## Cl2 H5 N1 [#44]
r2SCAN+D4 results
remark: doubtful: it includes the strain energy of another functional's geometry
formation energy: -0.67 eV per atom

## fcc Pt, +0.75% (111) biaxial strain
optB86b-vdW results
density of states within about 0.2 eV of the Fermi level: 1.859 states/eV per atom
mean Fermi velocity: 4.108 10⁵ m/s
Drude plasma energy (mean over directions): 8.633 eV
Drude plasma energy (in the basal plane): 8.546 eV
Drude plasma energy (along c): 8.806 eV
resistivity times mean free path, ρλ (mean over directions): 3.586 10⁻¹⁶ Ω m²
measured: unstrained Pt (Fm-3m): plasma energy 6.6 eV (300 K, infrared Drude fit), plasma energy 5.15 eV (Drude fit by eye to infrared optical constants); unstrained Pt (fcc, Fm-3m): plasma energy 5.15 eV (optical)

## Se2 Sn1 [#166]
LDA results
volume: 24.9 Å³ per atom
measured: Se2 Sn1 (P-3m1): volume 25.74 Å³/atom (diffraction)

## Al1 N1 Ti2 [#194], [0001]–[11$\bar{2}$0] shear strain: +3.38%
PBEsol results
electron-phonon coupling constant λ: 0.273
electrons' mean free path at 300 K: 8.445 nm

## Co1 Ni3 [#12]
HSE03 results
remark: doubtful: the cell isn't fully relaxed
computed band gap: 0.00 eV

## O6 Pd1 Y2 Zn1 [#148]
r2SCAN results
lowest optical phonon at the zone centre (negative if imaginary): 108.1 cm⁻¹

## Pd2 W1 [#71]
EAM (force field) results
lowest optical phonon at the zone centre (negative if imaginary): 82.97 cm⁻¹

## As1 K1 Te2 [#160]
PBEsol results
computed band gap: 0.70 eV

## Sr2Ag2AsPO8 [Amm2]
mBEEF results
formation energy: -2.18 eV per atom

## Au1 Ca1 O2 [#12]
r2SCAN results
hole mass (harmonic mean over directions): 0.633 m_e

## Cu2 Gd1 O2 Sc1 Te2 [#99]
PBEsol results
formation energy: -1.77 eV per atom

## La4 N2 S3 [#15]
r2SCAN results
computed band gap: 2.02 eV